Relaxed structures from a DFT study of interstitial B in PbS (Fm-3m)

They can include metastable forms and reference structures, such as a clean host or a free molecule. Learned potentials proposed many of the starting structures, and made any amorphous part.

A periodic cell (BPb27S27, charge +3), relaxed in r2SCAN+rVV10:
55
Lattice="8.9129 0 -8.9129 0 8.9129 -8.9129 8.9129 8.9129 0" pbc="T T T"
S 8.912 8.904 -14.829
S 12.22 12.285 -14.513
S 14.519 14.504 -14.513
B 13.368 13.397 -13.363
S 14.518 12.285 -12.216
S 12.218 14.503 -12.212
S 9.048 5.921 -11.888
S 11.921 8.743 -11.893
Pb 8.907 8.915 -11.911
Pb 14.857 8.934 -11.884
S 5.961 9.099 -11.865
S 8.792 11.895 -11.892
Pb 8.911 14.865 -11.87
Pb 11.66 11.643 -11.665
Pb 6.184 6.197 -11.644
S 11.913 5.918 -9.041
S 5.941 11.892 -9.029
Pb 5.954 2.943 -8.895
S 8.922 2.972 -8.903
Pb 8.908 5.907 -8.918
S 3.001 8.904 -8.917
Pb 5.912 8.912 -8.918
S 8.93 8.888 -8.896
Pb 11.874 8.896 -8.947
S 14.866 8.904 -8.875
Pb 8.905 11.868 -8.922
S 8.93 14.836 -8.904
Pb 11.859 14.86 -8.916
S 5.943 5.922 -8.781
S 11.9 11.892 -8.791
Pb 11.641 6.19 -6.187
Pb 6.158 11.647 -6.161
S 6.069 2.808 -6.064
S 2.827 6.124 -6.081
Pb 8.885 2.937 -5.967
Pb 2.932 8.919 -5.986
Pb 8.877 8.897 -5.954
Pb 14.835 8.899 -5.956
Pb 11.867 11.904 -5.962
Pb 8.91 14.863 -5.975
Pb 5.923 5.924 -5.937
S 8.781 5.915 -5.916
S 5.937 8.747 -5.908
S 11.898 9.1 -5.928
S 9.035 11.89 -5.93
Pb 5.951 2.993 -2.962
Pb 2.981 5.922 -2.988
S 8.955 8.898 -2.966
Pb 11.87 8.896 -2.99
Pb 8.929 11.849 -2.955
S 2.848 2.807 -2.847
S 6.093 6.13 -2.825
Pb 2.945 2.935 -0.026
Pb 5.958 5.952 -0.004
Pb 8.899 8.911 -0.021

A periodic cell (BPb27S27, charge +1), relaxed in r2SCAN+rVV10 with forces of up to 0.14 eV/Å left:
55
Lattice="8.9129 0 -8.9129 0 8.9129 -8.9129 8.9129 8.9129 0" pbc="T T T"
Pb 9.672 9.522 -17.073
S 14.863 14.853 -14.906
Pb 11.98 9.01 -14.761
S 11.961 12.026 -14.781
Pb 11.923 14.903 -14.819
Pb 8.908 5.993 -14.744
Pb 8.935 11.952 -14.672
S 8.737 8.889 -14.483
S 5.819 8.884 -12.006
S 8.869 5.839 -11.889
S 14.837 11.853 -11.903
Pb 8.903 14.784 -11.924
Pb 14.834 14.834 -11.906
S 11.834 14.854 -11.879
Pb 8.904 2.972 -11.796
S 11.756 8.934 -11.84
S 8.882 11.823 -11.826
Pb 11.904 11.911 -11.843
Pb 8.867 8.899 -11.746
S 15.373 8.764 -9.085
S 3.353 8.889 -9.085
S 5.938 5.839 -8.96
Pb 6.084 8.896 -8.958
S 8.816 15.451 -9.013
Pb 6.028 2.971 -8.924
S 8.887 3.239 -8.935
Pb 3.082 5.991 -8.92
Pb 8.971 5.997 -8.856
S 11.885 5.971 -8.908
Pb 11.954 8.976 -8.879
S 6.001 11.823 -8.945
Pb 3.153 11.954 -8.894
S 11.917 11.958 -8.856
Pb 5.904 14.78 -8.924
Pb 9.022 11.9 -8.806
S 9.212 9.161 -8.619
S 5.985 8.933 -6.072
S 6.012 3.003 -5.969
Pb 5.928 5.929 -5.961
S 11.871 9.002 -5.955
Pb 3 3.012 -5.914
S 8.92 5.97 -5.947
S 2.964 6.065 -5.947
Pb 14.835 8.892 -5.947
Pb 8.948 8.977 -5.876
Pb 5.985 11.909 -5.925
S 8.973 11.958 -5.913
Pb 5.798 8.878 -3.122
Pb 5.909 2.938 -3.007
Pb 2.957 5.931 -2.987
S 5.894 5.915 -3.019
Pb 11.881 8.895 -2.991
S 2.946 3.007 -2.904
S 8.741 8.765 -2.459
B 8.226 8.26 -0.691

A periodic cell (BPb27S27, charge -1), relaxed in r2SCAN+rVV10 with forces of up to 0.22 eV/Å left:
55
Lattice="8.9129 0 -8.9129 0 8.9129 -8.9129 8.9129 8.9129 0" pbc="T T T"
S 11.966 11.781 -15.009
S 8.946 8.883 -14.894
Pb 8.984 11.846 -14.881
S 14.972 14.747 -14.944
Pb 14.898 17.756 -14.872
Pb 11.958 14.686 -14.836
B 12.335 14.305 -12.433
S 8.945 5.9 -11.954
S 14.984 11.774 -11.962
Pb 11.974 11.939 -11.956
Pb 14.799 14.717 -11.952
S 5.853 8.859 -11.936
Pb 8.919 8.883 -11.91
Pb 6.001 11.866 -11.898
S 8.978 11.86 -11.923
Pb 11.841 6.016 -11.835
S 11.819 9.023 -11.841
S 11.485 15.404 -11.385
Pb 8.946 5.91 -8.958
S 11.86 5.92 -8.953
Pb 5.958 8.852 -8.953
S 8.924 8.887 -8.958
S 14.855 8.866 -8.951
S 5.962 11.827 -8.975
Pb 8.972 11.852 -8.958
S 11.899 11.894 -9.002
Pb 8.963 17.769 -8.951
S 8.913 2.951 -8.936
S 5.917 5.882 -8.93
Pb 11.909 8.884 -8.911
Pb 14.908 11.833 -8.941
Pb 3.019 11.86 -8.934
Pb 5.97 14.808 -8.934
S 8.872 14.833 -8.936
S 2.97 8.933 -8.838
Pb 3.022 5.877 -8.672
S 6.003 2.886 -6.001
Pb 3.027 2.951 -5.98
Pb 5.986 5.887 -5.956
S 8.971 5.903 -6.01
S 5.987 8.83 -6.006
Pb 3.016 8.887 -5.959
Pb 8.964 8.867 -5.958
Pb 6.025 11.822 -5.984
S 8.971 11.84 -5.987
S 3.046 5.907 -5.862
S 11.921 8.859 -5.875
Pb 8.942 14.812 -5.94
S 3.063 3.123 -3.078
Pb 3.026 0.285 -3.044
Pb 0.031 2.975 -2.995
S 5.903 5.897 -2.995
Pb 8.764 5.898 -3.03
Pb 5.967 8.877 -2.997
S 8.828 8.92 -3.015

A periodic cell (BPb27S27, charge -1, atomic moments summing to 1.1 μB), relaxed in r2SCAN+rVV10 with forces of up to 0.11 eV/Å left:
55
Lattice="8.9129 0 -8.9129 0 8.9129 -8.9129 8.9129 8.9129 0" pbc="T T T"
S 14.951 14.768 -14.967
S 8.944 8.886 -14.893
Pb 8.972 11.846 -14.879
S 11.951 11.766 -14.941
Pb 14.902 17.774 -14.887
Pb 11.997 14.738 -14.808
B 12.397 14.348 -12.402
S 14.925 11.762 -11.976
Pb 11.994 11.971 -11.963
Pb 14.815 14.741 -11.981
S 8.938 5.921 -11.914
S 5.894 8.845 -11.949
Pb 8.953 8.888 -11.9
S 11.832 8.89 -11.851
Pb 5.991 11.864 -11.912
S 8.944 11.875 -11.922
Pb 11.837 5.995 -11.834
S 11.414 15.395 -11.394
S 5.94 5.885 -8.988
S 11.893 5.942 -8.953
Pb 5.963 8.855 -8.958
S 14.869 8.879 -8.966
S 5.96 11.817 -8.986
Pb 8.976 11.863 -8.955
S 11.9 11.894 -8.967
Pb 8.976 17.768 -8.952
S 8.919 2.931 -8.938
Pb 8.958 5.912 -8.939
S 2.983 8.947 -8.857
S 8.924 8.879 -8.947
Pb 11.918 8.886 -8.937
Pb 14.902 11.845 -8.945
Pb 3.017 11.885 -8.916
Pb 5.96 14.817 -8.945
S 8.887 14.815 -8.909
Pb 3.048 5.903 -8.689
S 5.994 2.891 -6.013
Pb 3.02 2.953 -5.968
Pb 5.994 5.901 -5.983
S 8.965 5.894 -5.958
S 5.991 8.848 -6.017
Pb 6.022 11.814 -6.004
S 8.965 11.827 -5.981
Pb 0.042 5.907 -5.949
S 3.025 5.882 -5.85
Pb 3.018 8.885 -5.939
Pb 8.973 8.858 -5.945
S 11.924 8.853 -5.909
Pb 3.063 0.249 -3.048
Pb 0.025 2.972 -2.994
S 3 3.077 -3.027
S 5.858 5.877 -3.047
Pb 8.703 5.902 -3.031
Pb 5.955 8.884 -2.999
S 8.839 8.926 -3.005

A periodic cell (BPb27S27, atomic moments summing to 0.5 μB), relaxed in r2SCAN+rVV10 with forces of up to 0.16 eV/Å left:
55
Lattice="8.9129 0 -8.9129 0 8.9129 -8.9129 8.9129 8.9129 0" pbc="T T T"
S 11.919 11.774 -14.956
S 8.941 8.876 -14.9
Pb 8.954 11.831 -14.893
Pb 11.962 14.704 -14.876
S 14.939 14.776 -14.936
Pb 14.895 17.761 -14.878
B 12.378 14.318 -12.429
Pb 11.974 11.891 -11.956
Pb 14.856 14.724 -11.954
S 8.944 5.91 -11.943
S 5.873 8.849 -11.937
Pb 8.923 8.888 -11.914
S 11.841 9.017 -11.852
S 14.94 11.769 -11.933
Pb 6.002 11.866 -11.893
S 8.98 11.873 -11.939
Pb 11.847 6.012 -11.839
S 11.463 15.379 -11.421
S 8.933 2.944 -8.957
S 11.893 5.933 -8.951
S 8.937 8.889 -8.961
S 5.965 11.833 -8.96
Pb 8.971 11.86 -8.957
S 11.912 11.899 -9.001
Pb 8.972 17.76 -8.959
S 5.942 5.883 -8.948
Pb 8.949 5.916 -8.943
S 2.992 8.942 -8.854
Pb 5.97 8.853 -8.949
Pb 11.924 8.886 -8.912
S 14.872 8.876 -8.95
Pb 14.916 11.833 -8.925
Pb 3.02 11.862 -8.909
Pb 5.987 14.821 -8.928
S 8.899 14.82 -8.94
Pb 3.047 5.899 -8.682
S 5.967 2.897 -5.984
Pb 5.984 5.892 -5.961
S 8.961 5.888 -5.99
S 5.978 8.847 -5.994
Pb 3.007 8.882 -5.968
Pb 8.961 8.86 -5.96
Pb 6.009 11.828 -5.98
S 8.946 11.836 -5.995
Pb 11.922 11.86 -5.976
Pb 8.935 14.818 -5.968
S 3.023 5.891 -5.863
S 11.92 8.842 -5.881
Pb 3.039 0.28 -3.032
S 3.027 3.115 -3.044
S 5.879 5.893 -3.009
Pb 8.721 5.902 -3.035
Pb 5.976 8.879 -2.988
S 8.847 8.923 -3.021
Pb 8.927 11.873 -2.999

A periodic cell (BPb27S27, charge +2, atomic moments summing to 0.5 μB), relaxed in r2SCAN+rVV10 with forces of up to 0.14 eV/Å left:
55
Lattice="8.9129 0 -8.9129 0 8.9129 -8.9129 8.9129 8.9129 0" pbc="T T T"
Pb 9.565 9.495 -17.179
S 14.867 14.857 -14.883
Pb 5.958 8.907 -14.821
Pb 11.977 8.946 -14.765
S 11.91 11.943 -14.831
Pb 14.896 11.912 -14.821
Pb 11.938 14.874 -14.802
Pb 8.929 5.987 -14.736
Pb 8.941 11.98 -14.688
S 8.815 8.92 -14.539
S 5.829 8.895 -11.995
Pb 14.712 8.933 -12.03
Pb 8.952 14.755 -11.953
S 8.881 5.851 -11.913
Pb 3.007 8.908 -11.869
S 11.787 8.926 -11.866
S 14.83 11.881 -11.91
Pb 14.846 14.84 -11.895
S 11.859 14.857 -11.874
Pb 8.92 3.015 -11.803
Pb 8.906 8.931 -11.763
S 8.887 11.822 -11.821
Pb 11.92 11.914 -11.847
S 15.352 8.731 -9.109
S 8.775 15.449 -9.052
S 3.296 8.919 -9.01
Pb 6.023 3.011 -8.909
S 8.918 3.271 -8.905
S 5.913 5.849 -8.945
Pb 3.089 5.987 -8.902
S 11.877 5.991 -8.894
Pb 6.066 8.93 -8.92
S 6.005 11.823 -8.939
S 11.924 11.941 -8.886
Pb 3.14 11.98 -8.889
Pb 5.874 14.754 -8.878
Pb 8.986 6.035 -8.843
Pb 11.976 8.987 -8.85
Pb 9.019 11.958 -8.81
S 9.178 9.185 -8.656
S 5.976 2.993 -5.971
S 8.931 5.993 -5.952
S 5.96 8.925 -6.038
Pb 3.022 3.012 -5.893
Pb 5.952 5.928 -5.91
S 2.982 5.997 -5.932
Pb 8.979 8.988 -5.856
S 11.885 8.953 -5.941
S 8.941 11.941 -5.904
Pb 5.931 2.977 -2.986
Pb 3.005 5.929 -2.964
S 5.912 5.929 -3.003
S 2.944 2.993 -2.937
S 8.715 8.73 -2.48
B 8.061 8.097 -0.855

A periodic cell (BPb27S27, charge +3), relaxed in r2SCAN+rVV10:
55
Lattice="8.9129 0 -8.9129 0 8.9129 -8.9129 8.9129 8.9129 0" pbc="T T T"
B 9.935 9.902 -16.779
S 9.193 9.177 -15.26
S 11.947 11.904 -14.775
Pb 14.816 11.917 -14.828
Pb 11.893 14.836 -14.816
S 14.924 14.879 -14.821
Pb 14.752 8.938 -11.963
S 8.945 5.938 -11.862
Pb 11.849 5.929 -11.892
Pb 8.839 8.845 -11.892
Pb 11.881 11.918 -11.897
Pb 14.797 14.825 -11.913
S 5.966 8.939 -11.835
S 8.93 11.843 -11.796
S 14.879 11.888 -11.839
S 11.898 14.879 -11.794
S 11.874 8.935 -11.736
S 8.709 8.65 -9.091
Pb 8.798 5.866 -8.996
Pb 5.907 8.844 -8.957
Pb 12.01 3.138 -8.949
S 5.939 5.942 -8.861
Pb 14.714 5.855 -8.913
Pb 11.809 8.907 -8.894
S 14.657 8.92 -8.857
S 6.006 11.844 -8.873
Pb 8.862 11.798 -8.941
Pb 14.758 11.892 -8.906
S 8.929 14.569 -8.883
Pb 11.831 14.804 -8.904
S 11.85 6.05 -8.823
S 11.971 12.003 -8.824
S 9.136 2.436 -8.667
S 2.54 9.173 -8.615
Pb 5.911 5.933 -5.955
S 8.984 6.05 -5.955
Pb 8.907 8.902 -5.992
Pb 8.898 14.8 -5.977
Pb 2.991 3.014 -5.895
S 5.998 2.993 -5.896
S 3.038 5.961 -5.854
S 6.07 8.936 -5.935
Pb 14.812 8.926 -5.915
Pb 8.852 3.144 -5.795
S 12.019 8.944 -5.787
S 8.976 12 -5.834
Pb 3.16 8.87 -5.733
Pb 8.89 5.855 -3.093
S 8.956 8.919 -3.142
Pb 5.893 2.989 -2.992
Pb 11.885 8.925 -2.991
Pb 8.893 11.882 -3.047
S 2.994 2.99 -2.89
S 5.995 5.999 -2.9
Pb 8.407 8.355 -0.487

A periodic cell (BPb27S27, charge +3), relaxed in r2SCAN+rVV10:
55
Lattice="8.9129 0 -8.9129 0 8.9129 -8.9129 8.9129 8.9129 0" pbc="T T T"
Pb 14.75 14.713 -17.751
Pb 9.463 9.501 -17.285
S 11.866 11.865 -14.871
S 14.869 14.866 -14.877
Pb 5.975 8.933 -14.779
Pb 14.912 11.917 -14.8
Pb 11.948 14.869 -14.793
Pb 8.951 5.982 -14.729
Pb 8.954 12.007 -14.679
S 8.905 8.94 -14.627
S 5.841 8.909 -11.984
Pb 14.707 8.98 -12.035
Pb 8.994 14.713 -11.99
Pb 5.947 5.934 -11.879
S 8.889 5.853 -11.933
Pb 3.05 8.931 -11.856
S 14.827 11.896 -11.912
S 11.863 14.865 -11.87
Pb 8.952 3.057 -11.804
S 11.795 8.921 -11.843
Pb 8.947 8.952 -11.788
S 8.883 11.802 -11.819
Pb 11.941 11.918 -11.832
S 15.329 8.678 -9.146
S 8.729 15.413 -9.097
Pb 6.022 3.054 -8.874
S 8.936 3.298 -8.887
S 5.892 5.85 -8.937
Pb 3.099 5.979 -8.878
S 11.853 6.007 -8.891
S 3.208 8.936 -8.922
Pb 6.042 8.948 -8.88
S 6.008 11.803 -8.941
S 11.918 11.921 -8.907
Pb 3.15 12.005 -8.874
Pb 8.994 6.073 -8.833
Pb 11.95 9.009 -8.816
Pb 9.041 11.989 -8.791
S 9.15 9.21 -8.683
S 5.96 2.983 -5.978
S 8.934 6.012 -5.972
S 5.985 8.921 -6.03
Pb 3.056 3.028 -5.861
Pb 5.971 5.94 -5.879
S 2.985 5.963 -5.927
S 11.895 8.918 -5.932
Pb 9.015 9.01 -5.882
S 8.92 11.923 -5.91
Pb 3.102 8.919 -5.817
S 2.935 2.981 -2.952
Pb 5.956 3.016 -2.962
S 5.92 5.949 -2.995
Pb 3.038 5.939 -2.945
S 8.677 8.674 -2.502
B 7.932 7.949 -0.982

A periodic cell (BPb64S64, charge +2, atomic moments summing to 0.5 μB), relaxed in r2SCAN+rVV10:
129
Lattice="-11.8838 0 11.8838 0 11.8838 11.8838 -11.8838 11.8838 0" pbc="T T T"
Pb -5.928 2.971 2.977
S -2.931 2.969 2.965
S -5.945 5.943 2.975
Pb -2.984 5.937 2.974
Pb -8.91 5.954 2.973
Pb -11.907 8.938 3.02
Pb -5.944 8.894 2.976
S -8.913 8.952 2.971
Pb -14.824 11.855 3.014
Pb -8.793 11.883 3.091
S -11.982 11.797 3.241
S -5.941 2.97 5.944
Pb -2.98 2.973 5.935
S -8.914 5.941 5.94
Pb -5.948 5.934 5.937
S -2.969 5.936 5.934
S -11.886 8.902 5.878
Pb -8.907 8.894 5.94
S -5.947 8.912 5.935
Pb -2.991 8.887 5.926
S -14.847 11.88 5.891
S -8.893 11.888 5.928
Pb -5.941 11.885 5.945
S -11.878 14.863 5.927
Pb -11.879 17.822 5.945
Pb -8.909 2.967 5.957
Pb -11.869 11.889 6.04
Pb -11.906 3.026 8.947
Pb -5.947 2.977 8.903
S -11.891 5.903 8.923
Pb -8.908 5.939 8.9
S -5.945 5.939 8.917
Pb -2.991 5.931 8.889
S -14.857 8.907 8.903
Pb -11.883 8.921 8.921
S -8.941 8.914 8.912
Pb -5.956 8.89 8.892
S -2.999 8.888 8.882
Pb -20.75 11.856 8.941
S -17.866 11.88 8.926
Pb -14.857 11.887 8.905
Pb -8.9 11.883 8.925
S -5.973 11.88 8.926
S -14.855 14.834 8.91
S -8.92 14.845 8.935
Pb -11.88 14.87 8.93
Pb -5.954 14.869 8.923
S -11.892 17.797 8.939
Pb -8.896 17.811 8.922
S -8.918 2.97 8.953
S -11.907 11.875 9.053
B -0.778 11.1 11.098
S -2.45 11.727 11.712
S -12.07 21.283 11.691
S -11.965 3.223 11.802
S -20.52 11.799 11.787
S -8.738 11.861 11.842
Pb -14.819 3.023 11.857
S -14.841 5.902 11.874
S -8.879 5.934 11.886
Pb -11.873 6.032 11.889
Pb -3.079 8.809 11.884
Pb -20.746 8.936 11.86
S -17.883 8.91 11.88
Pb -14.843 8.919 11.876
Pb -8.891 8.922 11.884
S -5.992 8.916 11.874
S -11.912 9.036 11.853
Pb -17.72 11.893 11.899
S -14.705 11.873 11.854
Pb -11.868 11.894 11.898
Pb -5.971 11.872 11.874
S -17.84 14.867 11.889
Pb -14.835 14.871 11.883
Pb -8.872 14.886 11.9
S -5.98 14.853 11.882
Pb -20.678 14.974 11.895
S -11.904 15.01 11.863
Pb -17.82 17.824 11.889
S -14.826 17.799 11.874
Pb -11.886 17.782 11.88
S -8.893 17.79 11.878
Pb -5.953 17.811 11.892
Pb -23.111 12.515 12.535
S -14.852 8.912 14.821
S -8.916 8.93 14.849
S -14.832 14.845 14.846
S -14.863 20.78 14.842
S -11.884 5.933 14.886
Pb -11.878 8.924 14.871
S -17.844 11.889 14.878
Pb -14.84 11.883 14.865
Pb -8.883 11.896 14.881
S -5.987 11.882 14.859
S -20.757 14.889 14.892
Pb -17.811 14.886 14.888
Pb -11.863 14.889 14.896
S -8.889 14.878 14.876
Pb -20.763 17.836 14.887
S -17.822 17.83 14.854
Pb -14.845 17.812 14.871
S -11.893 17.792 14.874
Pb -17.835 20.802 14.872
S -11.922 11.862 15.03
Pb -23.758 14.97 14.969
S -11.892 8.91 17.768
S -14.847 11.879 17.786
Pb -11.894 11.872 17.786
S -8.913 11.881 17.782
Pb -5.954 11.888 17.813
S -17.817 14.848 17.832
Pb -20.761 14.884 17.841
Pb -14.843 14.87 17.811
S -11.887 14.85 17.79
S -20.8 17.831 17.83
Pb -17.824 17.822 17.826
S -14.855 17.816 17.817
Pb -11.877 17.81 17.812
Pb -20.777 20.802 17.814
S -17.831 20.788 17.818
Pb -14.858 20.783 17.819
Pb -11.879 8.808 20.683
Pb -14.961 11.884 20.687
S -14.863 14.845 20.783
S -17.831 17.817 20.796
Pb -14.865 17.827 20.782
S -20.804 20.78 20.785
Pb -17.827 20.782 20.79
S -12.048 11.727 21.31

A periodic cell (BPb64S64, charge +3), relaxed in r2SCAN+rVV10:
129
Lattice="-11.8838 0 11.8838 0 11.8838 11.8838 -11.8838 11.8838 0" pbc="T T T"
Pb -5.958 5.957 0.05
Pb -8.904 8.904 0.054
S -5.954 5.953 2.869
S -8.912 8.909 2.872
S -2.971 2.969 2.959
Pb -0.006 2.971 2.968
Pb -5.944 8.927 2.982
S -11.896 11.894 2.961
S -5.952 2.869 5.944
Pb -8.919 2.995 5.938
Pb -5.952 5.945 5.941
S -2.875 5.954 5.946
S -11.985 8.909 5.945
Pb -2.989 8.925 5.936
S -14.853 11.897 5.945
Pb -11.917 11.911 5.92
Pb -5.947 11.871 5.937
S -8.912 11.996 5.945
Pb -14.837 14.835 5.919
S -11.9 14.847 5.945
Pb -5.967 0.054 5.958
S -8.842 6.02 6.017
Pb -0.058 5.957 5.95
S -6.014 8.85 6.009
Pb -14.803 8.903 5.954
Pb -8.906 8.915 5.951
Pb -8.903 14.807 5.954
S -6.024 6.024 8.833
S -8.849 8.85 8.843
Pb -8.9 0.055 8.891
S -8.913 2.869 8.905
Pb -5.946 2.998 8.911
Pb -8.915 5.946 8.906
Pb -2.995 5.938 8.92
Pb -14.807 5.957 8.9
S -11.989 5.953 8.903
S -14.741 8.908 8.899
Pb -11.876 8.927 8.913
Pb -5.958 8.922 8.899
S -2.878 8.91 8.904
Pb -0.062 8.905 8.896
Pb -14.804 11.939 8.905
S -11.894 11.895 8.903
Pb -8.92 11.872 8.91
S -17.84 12.022 8.902
S -5.951 11.998 8.906
S -8.907 14.735 8.901
Pb -11.944 14.808 8.905
Pb -5.962 14.81 8.896
S -14.855 14.851 8.901
S -12.01 17.838 8.902
Pb -9.155 17.589 9.149
Pb -17.591 9.163 9.15
S -11.899 2.968 11.886
Pb -11.909 5.924 11.899
Pb -5.936 5.937 11.862
S -14.853 5.952 11.887
Pb -14.809 8.913 11.933
S -11.898 8.908 11.888
Pb -8.921 8.926 11.868
S -20.796 11.898 11.888
Pb -17.836 11.939 11.937
S -14.857 11.89 11.884
Pb -11.9 11.899 11.889
S -8.912 11.895 11.885
Pb -5.929 11.909 11.906
S -2.971 11.896 11.886
Pb -0.006 11.886 11.88
Pb -20.821 14.836 11.904
Pb -14.851 14.845 11.89
Pb -8.915 14.807 11.936
S -5.956 14.848 11.89
S -17.841 14.851 11.886
S -11.896 14.855 11.886
Pb -2.978 14.856 11.879
S -14.853 17.836 11.888
Pb -11.937 17.834 11.926
Pb -14.837 20.822 11.904
S -11.9 20.795 11.892
S -8.911 5.954 11.982
S -17.843 8.908 12.001
S -5.953 8.909 11.979
S -8.909 17.84 12.003
S -8.907 8.909 14.734
S -17.839 17.837 14.731
Pb -14.842 5.925 14.832
S -11.897 5.952 14.844
Pb -8.908 5.956 14.799
S -14.853 8.909 14.844
Pb -11.942 8.914 14.799
Pb -5.962 8.904 14.796
Pb -20.821 11.91 14.825
S -17.839 11.894 14.847
Pb -14.851 11.899 14.841
S -11.894 11.889 14.847
Pb -8.915 11.939 14.793
S -5.955 11.896 14.845
S -20.797 14.847 14.841
Pb -17.836 14.808 14.797
Pb -11.901 14.845 14.841
Pb -5.93 14.836 14.828
S -14.856 14.855 14.845
S -8.911 14.851 14.846
Pb -14.814 17.834 14.804
S -11.897 17.835 14.844
S -14.849 20.796 14.841
Pb -11.914 20.82 14.828
Pb -2.977 11.887 14.851
Pb -8.93 17.821 14.87
Pb -9.154 9.162 17.587
Pb -17.593 17.588 17.586
S -12.007 8.909 17.834
S -14.856 11.895 17.83
Pb -11.948 11.939 17.826
S -8.909 12.022 17.833
S -17.84 14.735 17.834
Pb -14.805 14.807 17.826
S -11.895 14.85 17.831
S -14.739 17.839 17.832
Pb -11.872 17.822 17.812
S -20.456 18.188 18.169
S -18.172 20.454 18.168
B -19.314 19.322 19.31
S -18.173 18.187 20.452
S -20.456 20.454 20.452
Pb -14.834 11.91 20.812
S -11.897 11.897 20.786
S -14.851 14.848 20.786
Pb -11.913 14.836 20.81

A periodic cell (BPb64S64, charge +1), relaxed in r2SCAN+rVV10:
129
Lattice="-11.8838 0 11.8838 0 11.8838 11.8838 -11.8838 11.8838 0" pbc="T T T"
Pb -5.941 5.924 0.026
Pb -5.916 2.964 2.989
S -2.892 2.952 2.98
Pb -8.894 5.944 2.992
S -5.925 5.942 2.997
Pb -2.961 5.921 2.984
Pb -11.895 8.935 3.006
Pb -5.939 8.896 2.986
S -8.903 8.971 2.982
Pb -14.805 11.852 2.998
S -12.013 11.738 3.273
Pb -5.944 0.002 5.944
Pb -11.86 5.923 5.946
S -11.869 8.889 5.923
Pb -8.9 8.897 5.946
Pb -2.976 8.883 5.941
S -14.851 11.874 5.927
S -8.888 11.894 5.936
Pb -14.849 14.843 5.944
S -11.852 14.849 5.941
Pb -8.898 2.961 5.972
S -5.92 2.966 5.967
S -8.89 5.942 5.965
Pb -5.931 5.928 5.953
S -2.949 5.93 5.956
Pb -14.844 8.902 5.953
S -5.93 8.907 5.958
Pb -11.871 11.877 6.05
Pb -5.923 11.882 5.963
Pb -14.845 5.934 8.925
S -11.867 5.91 8.928
Pb -8.902 5.922 8.927
S -5.93 5.931 8.94
Pb -17.815 8.903 8.927
S -14.84 8.908 8.929
Pb -11.867 8.909 8.933
S -8.918 8.9 8.929
Pb -5.943 8.885 8.91
S -2.977 8.886 8.907
S -17.836 11.876 8.924
Pb -14.846 11.883 8.924
Pb -8.88 11.879 8.948
S -5.941 11.871 8.95
Pb -3.019 11.868 8.865
Pb -17.823 14.843 8.923
S -14.843 14.826 8.927
Pb -11.867 14.865 8.943
Pb -5.932 14.861 8.948
Pb -14.861 17.802 8.907
S -11.872 17.805 8.949
Pb -11.879 20.724 8.865
Pb -11.893 2.983 8.97
S -8.906 2.953 8.995
Pb -20.768 11.851 8.965
S -8.9 14.844 8.975
Pb -8.884 17.813 8.952
S -11.868 11.878 9.075
B -0.618 11.248 11.263
S -12.004 3.248 11.769
S -20.492 11.736 11.76
S -2.419 11.751 11.77
S -12.003 21.323 11.762
Pb -14.801 2.983 11.876
S -14.842 5.91 11.901
S -8.884 5.912 11.916
Pb -11.871 6.033 11.896
Pb -20.761 8.933 11.876
S -17.844 8.89 11.902
Pb -14.837 8.909 11.901
Pb -8.879 8.923 11.899
S -5.953 8.916 11.898
S -11.883 9.053 11.885
S -8.721 11.844 11.867
Pb -17.717 11.876 11.896
S -14.692 11.876 11.894
Pb -11.858 11.89 11.903
Pb -5.958 11.87 11.891
S -5.982 14.848 11.909
S -17.83 14.852 11.92
Pb -14.826 14.864 11.902
Pb -8.866 14.876 11.92
S -11.906 15.02 11.865
Pb -17.811 17.824 11.909
S -14.82 17.804 11.896
Pb -11.879 17.789 11.889
S -8.887 17.758 11.906
Pb -14.902 20.726 11.889
Pb -20.678 14.951 11.951
Pb -23.014 12.61 12.64
S -14.839 8.9 14.85
S -11.856 5.914 14.886
Pb -11.87 8.921 14.888
S -8.899 8.954 14.87
S -17.832 11.894 14.886
Pb -14.824 11.88 14.888
Pb -8.869 11.899 14.903
S -5.99 11.885 14.884
S -14.795 14.844 14.87
Pb -17.783 14.887 14.912
Pb -11.852 14.876 14.904
S -8.852 14.894 14.918
Pb -20.739 17.85 14.914
S -17.794 17.842 14.879
Pb -14.82 17.812 14.885
S -11.865 17.758 14.883
Pb -17.819 20.808 14.886
S -14.847 20.779 14.866
S -11.908 11.841 15.042
Pb -20.677 11.92 14.977
Pb -23.707 14.949 14.974
S -20.69 14.947 14.964
S -11.872 8.912 17.812
S -14.825 11.87 17.821
Pb -11.875 11.87 17.811
S -8.89 11.883 17.782
S -11.862 14.844 17.789
Pb -14.823 14.86 17.837
Pb -23.745 17.825 17.844
S -14.836 17.819 17.845
Pb -20.768 20.809 17.834
S -17.812 20.791 17.844
S -17.792 14.848 17.865
Pb -20.743 14.885 17.872
S -20.778 17.84 17.862
Pb -17.803 17.828 17.851
S -14.851 14.844 20.803
S -17.808 17.82 20.821
S -20.785 20.78 20.807
S -11.991 11.752 21.347
